L10 MnPd [#123] by GGA-PBE => largest spin moment on one atom 3.799 μB; vs observed: MnPd (CuAuI type, P4/mmm): ordered moment = 4.4 μB (for Mn, 298 K, neutron diffraction)
ordered Rb0.5K0.5CuO2 [#38] by GGA-PBEsol => volume 18.4 Å³/atom
ordered In0.8Ga0.2P0.6Sb0.4 [#8] by GGA-PBEsol => lattice constant a 22.34 Å, lattice constant b 4.259 Å, lattice constant c 6.007 Å, density 5.220 g/cm³, mean distance to the nearest neighbour 2.535 Å, β of the conventional cell 105.5 °
BC8 Ge by PET-OMAD-S (machine-learned potential) => shear modulus (Hill average) 30.14 GPa, Young's modulus (Hill average) 77.50 GPa, energy relative to the diamond structure 106.3 meV/atom, Poisson's ratio (Hill average) 0.286, Vickers hardness (empirical estimate) 4.550 GPa, longitudinal speed of sound in a polycrystal 4.169 km/s; vs observed: Ge (Fd-3m): shear modulus = 53.82 GPa (298 K, quasi-isotropic), Young's modulus = 141 GPa (orientation average), Poisson's ratio = 0.28, Knoop hardness = 7.65 GPa, longitudinal speed of sound = 5.5 km/s (single crystal)
BaB6 [#221] by r²SCAN => volume 11.1 Å³/atom; vs observed: volume = 11.11 Å³/atom (diffraction)
ordered W0.75Mo0.25SeTe0.75S0.25 [#6], +3.38% shear strain between [100] and [010] by HSE => theoretical band gap 1.12 eV
FeIr6Au [#123] by MACE-MPA-0 (machine-learned potential) => formation energy 0.17 eV/atom
InBiPBr, 2D form, +2% biaxial strain in its plane by MACE-MPA-0 (machine-learned potential) => lowest optical phonon at the zone centre (negative if imaginary) 47.06 cm⁻¹
PdNiGeSi [#6], +1.6% uniaxial strain along [100] by GGA-PBEsol => density of states within about 0.2 eV of the Fermi level 0.304 states/eV per atom
Ag2GaVTe4 [#82], +3% uniaxial strain along [001] by BLYP => largest spin moment on one atom 2.082 μB, energy relative to the unstrained cell 1.684 meV/atom, uniaxial stress, positive in tension 0.653 GPa
cubic Laves phase NbCo2, -1.5% biaxial strain in the (110) plane by GGA-PBE => theoretical band gap 0.00 eV; vs observed: unstrained NbCo2 (MgCu2 type, Fd-3m): band gap = 0 eV (a metal, no gap)
Ag2CuIn [#119] by GGA-PBEsol => density of states within about 0.2 eV of the Fermi level 0.294 states/eV per atom, mean Fermi velocity 12.17 10⁵ m/s
MnTe [#166] by GGA-PBE => volume 24.1 Å³/atom; vs observed: MnTe (P63/mmc): volume = 25.20 Å³/atom (diffraction)
ordered Ta0.25Nb0.75WMo [#8] by SevenNet-0 (machine-learned potential) => bulk modulus 236 GPa
BaLiTeF [#129] by PET-MAD-S 1.6+D3(BJ) (machine-learned potential) => volume 24.2 Å³/atom
PtNi3Ge2Si2 [Pm] by GGA-PBE => density of states within about 0.4 eV of the Fermi level 0.304 states/eV per atom
bcc Fe by r²SCAN => density of states within about 0.2 eV of the Fermi level 0.734 states/eV per atom, mean Fermi velocity 4.418 10⁵ m/s, spin polarisation near the Fermi level -67.15 %, largest spin moment on one atom 2.661 μB; vs observed: ordered moment = 2.18 μB (for Fe, spin moment, 3d plus 4s, neutron diffraction)
rocksalt BaS by HSE => theoretical band gap 3.15 eV; vs observed: band gap = 4.0 eV
Pb2ZrNbO6 [#99], +2.4% biaxial strain in the (001) plane by r2SCAN+rVV10 (remark: doubtful: the average over energy may be far from the value at the Fermi level itself, and can even change the other way) => density of states within about 0.2 eV of the Fermi level 0.281 states/eV per atom
L10 CuNi [#123], +2% uniaxial strain along [100] by PET-MAD-S 1.6 (machine-learned potential) (remark: without LO-TO splitting) => highest zone-center phonon frequency 289 cm-1
RhPtCu6 [#187] by GGA-PBEsol => density of states within about 0.2 eV of the Fermi level 0.591 states/eV per atom
ScInAlN3 [#44] by DFT-LDA => hole mass (harmonic mean over directions) 0.496 m_e
ordered Cd0.4Hg0.4Zn0.2S [#44] by DFT-LDA => theoretical band gap 0.54 eV
ScInGa2O6 [P-3m1] by r²SCAN => mean electron effective mass 0.32 m_e